Calculated properties

When MAX-phase V₂GaC is calculated with DFT-HSE06, the volume is 11.6 Å³ per atom.

When CdPb4S5 (space group I4/mmm) (+2% uniaxial strain along [100]) is calculated with DFT-r2SCAN, the volume is 25.9 Å³ per atom.

When ZrW2NbC4 (space group C2/m) is calculated with DFT-r2SCAN, the volume is 11.2 Å³ per atom.

We ran DFT-PBEsol on Cu₅Zn₄Tl (space group P4/mmm) and found that its volume is 13.4 Å³ per atom.

We ran PET-OMat-S (machine-learned potential) on WCu₅ (space group Amm2) and found that its volume is 12.7 Å³ per atom.

When KCaTa₂O₆ (space group Cmmm) is calculated with DFT-r2SCAN, the volume is 12.7 Å³ per atom.

We ran DFT-r2SCAN on InTlF₆ (space group P3̄) (remark: doubtful: it relaxed to a cell whose proportions differ from the given one's by over 8%) and found that its volume is 15.0 Å³ per atom.

We ran PET-OMat-S (machine-learned potential) on AgHgInTe₃ (space group P1) (Cm atomic arrangement with 71% mixed pairs) and found that its volume is 35.8 Å³ per atom.

When MgPb₃Se₄ (space group P4̄3m) is calculated with PET-OMAD-S (machine-learned potential), the volume is 35.4 Å³ per atom.

Measurements on WO3 (P4/nmm) find a volume of 13.83 Å³/atom (diffraction). When tetragonal tungstic oxide (space group P4/nmm) is calculated with DFT (LDA), the volume is 13.5 Å³ per atom.

Experiment gives unstrained Ag7Zr6F31 (R-3) a volume of 12.61 Å³/atom (diffraction). When Ag₇Zr₆F₃₁ (space group R3̄) (uniaxial strain ε = -0.5% along [112̄0]) is calculated with DFT-r2SCAN, the volume is 12.5 Å³ per atom.

When Co₉InSn₂ (space group P3̄m1) is calculated with MACE-MPA-0 (machine-learned potential), the volume is 13.1 Å³ per atom.